DFT results

Hf2MoSi6 (hafnium molybdenum silicide) (No. 139), keeping the W2MoSi6 lattice | DFT (LDA) | calculated band gap 0.0 eV
Co2Si (cobalt silicide) (No. 225), non-spin-polarized | DFT-r2SCAN (remark: doubtful: it includes the strain energy of another functional's geometry) | relative energy (reference: run with ferromagnetic initial moments) 5.94 meV per Co atom
hexagonal diamond Si (P63/mmc) | DFT (LDA) | volume per atom 20 A^3/atom [lab value: Si (Fd-3m): volume = 20.02 Å³/atom (298 K, diffraction)]
H4MgCdO4 (No. 12) | PBE+D3(BJ) | volume per atom 9 A^3/atom